At the WC level, a (0001) slab of Mg$_{3}$Cd (~10 Å thick, outermost Cd replaced by Au) shows an electron work function of 3.54 eV.
According to rev-vdW-DF2, monoclinic TiMoAl$_{6}$ (010) (space group C2/m) (slab thickness = 3.8 Å) has an electron work function of 4.48 eV.
At the DFT-PBEsol level, the (100) surface of HfSiS (space group P4/nmm) (3.5 Å film) shows an electron work function of 4.59 eV.
At the DFT-PBEsol level, the (110) facet of purple plague (AuAl$_{2}$) (slab thickness = 10.7 Å) shows an electron work function of 4.69 eV.
According to RPBE, a (100) film of TiO2 (about 9 Å thick, with Se for the outermost O) (remark: doubtful) has an electron work function of 5.27 eV.
According to DFT-PBEsol, P substituting for Se (site 1 of 3) in a sheet of PdTa2S3Se3 (1 in 9) has an electron work function of 5.50 eV.
According to DFT-r2SCAN, the (001) surface of WMo2 (space group Cmcm) (8.9 Å film) has an electron work function of 4.74 eV.
At the DFT-PBEsol level, hexagonal InC (0001) (space group P6$_{3}$/mmc) (slab thickness = 10.0 Å) shows an electron work function of 4.31 eV.
According to DFT (LDA), the (010) surface of Ni2GeSi (space group P21/m) (10.1 Å film) has an electron work function of 4.74 eV.
According to PBE+D3(BJ), a sheet of FeTaSe4 (space group Cm) (2 layers) (remark: doubtful) has an electron work function of 4.70 eV.
At the DFT (LDA) level, the point defect V$_{\mathrm{As}}^{0}$ (site 3 of 3) in a sheet of Si$_{2}$AsP (36-atom host supercell) (remark: doubtful) shows an electron work function of 5.19 eV.
According to DFT-PBEsol, Sb substituting for Mo in a sheet of TaMoS4 (16.7% Sb) has an electron work function of 5.82 eV.
According to DFT-PBE, tetragonal Ni$_{3}$Fe (100) (space group I4/mmm) (slab thickness = 3.5 Å) has an electron work function of 4.72 eV.
At the DFT-PBE level, fcc Fe (001) (space group Fm-3m) (slab thickness = 7.0 Å) (remark: not the ground state) shows an electron work function of 4.72 eV. In the lab, Fe (γ, Fm-3m) shows a work function of 4.31 eV (thermionic).
According to DFT (LDA), orthorhombic VW$_{3}$ (010) (space group Cmmm) (slab thickness = 4.4 Å) has an electron work function of 4.62 eV.
At the DFT-PBEsol level, a (001) slab of Fe$_{2}$NiO$_{3}$ (≈13-Å-thick layer) shows an electron work function of 3.98 eV.
At the vdW-DF2 level, a two-dimensional (2D) nanosheet of rhombohedral TaS$_{2}$ (space group R-3m) (2 ML) shows an electron work function of 5.49 eV. In the lab, TaS2 (P63/mmc) shows a work function of 5.6 eV.
According to DFT-r2SCAN, cubic Fe$_{3}$Al (110) (space group Fm-3m) (slab thickness = 8.1 Å) has an electron work function of 4.74 eV.
According to DFT-PBE, rhombohedral PtTe (10-11) (space group R-3m) (slab thickness = 13.5 Å) has an electron work function of 4.65 eV.
At the PBE+D3 level, tetragonal GaAlSb$_{2}$ (100) (space group P-4m2) (slab thickness = 6.5 Å) (remark: doubtful) shows an electron work function of 4.73 eV.
According to DFT (LDA), tetragonal Zr$_{2}$Si (101) (space group I4/mcm) (slab thickness = 10.3 Å) has an electron work function of 3.58 eV.
According to rev-vdW-DF2, monoclinic Ru$_{5}$Rh$_{2}$ (100) (space group C2/m) (slab thickness = 4.4 Å) has an electron work function of 5.02 eV.
At the optB86b-vdW level, tetragonal NaAlGe (100) (space group P4/nmm) (slab thickness = 12.4 Å) shows an electron work function of 3.41 eV.
According to RPBE, Sb substituting for P (4-fold site) in a sheet of PTaC2 (1 in 8) (remark: doubtful) has an electron work function of 5.34 eV.